Calculated properties

We ran r2SCANh on BaEr2ZnO5 (barium erbium zinc oxide) (space group Pnma) and found that its electronic permittivity is 3.99.
We ran HSE on ZnCr2O4 (zinc chromite) (space group Fd-3m) and found that its electronic permittivity is 4.35.
We ran revPBE+D3 on ceria (cerium(IV) oxide) and found that its electronic permittivity is 7.77. In experiments on it, the electronic permittivity is 5.31 (single crystal, transmissivity and reflectivity).
We ran r2SCAN+rVV10 with independent particles and HSE06's gap on γ-cuprous iodide (using the r2SCAN-rVV10 relaxed structure) and found that its electronic permittivity is 5.32. In experiments on CuI (F-43m), the electronic permittivity is 4.84.
When celestite (strontium sulphate) is calculated with GGA-PBEsol, the electronic permittivity is 2.87.
When aeschynite-type calcium metatantalate is calculated with PBE+D3, the electronic permittivity is 4.92.
We ran HSE on yttrium aluminum garnet (Y3Al5O12) and found that its electronic permittivity is 3.30. In experiments on Y3Al5O12 (Ia-3d), the electronic permittivity is 3.5 (garnet).
We ran r2SCAN+U with independent particles and r2SCAN+U's gap on yttrium iron garnet (Y3Fe5O12) (r2SCAN+U relaxed structure) and found that its electronic permittivity is 4.85. In experiments on it, the electronic permittivity is 4.84 (garnet).
When rock-salt AgCl (space group Fm-3m) is calculated with revPBE, the electronic permittivity is 4.65. In experiments on it, the electronic permittivity is 4 (square of refractive index).
When cubic BaZrO3 (space group Pm-3m) (on the r2SCAN structure) is calculated with r2SCAN with independent particles and HSE06's gap, the electronic permittivity is 4.14. When it is measured, the electronic permittivity is 4.
When Ba3MgNb2O9 (barium magnesium niobium oxide) (space group P-3m1) is calculated with HSE, the electronic permittivity is 4.24.
When beta-gallia is calculated with r2SCAN0, the electronic permittivity is 3.41. Measurements on it find an electronic permittivity of 3.53 (β).